{"formula": "GaO4Sb", "sg": "P-421m, no. 113", "xc": "HSE06", "calculated minimum direct band gap [eV]": 3.02}
{"formula": "cuprite-type Au2O", "xc": "r2SCAN", "calculated minimum direct band gap [eV]": 0.27}
{"formula": "Cl6Cs2Ge", "sg": "Fm-3m, no. 225", "xc": "HSE06", "calculated minimum direct band gap [eV]": 3.46}
{"formula": "AuCuTe3Th", "sg": "Cmcm, no. 63", "xc": "HSE06", "calculated minimum direct band gap [eV]": 0.77}
{"formula": "K2Ge2O5", "sg": "Cc", "xc": "HSE06", "calculated minimum direct band gap [eV]": 4.66}
{"formula": "NaF", "sg": "P42/m", "xc": "r²SCAN+rVV10", "calculated minimum direct band gap [eV]": 6.31, "measured": "NaF (Fm-3m): band gap = 11.5 eV"}
{"formula": "F3LiMg", "sg": "R-3, no. 148", "xc": "PBEsol", "calculated minimum direct band gap [eV]": 7.55}
{"formula": "Br6Cs2NePd", "sg": "Fm-3m, no. 225", "xc": "HSE06", "calculated minimum direct band gap [eV]": 1.90}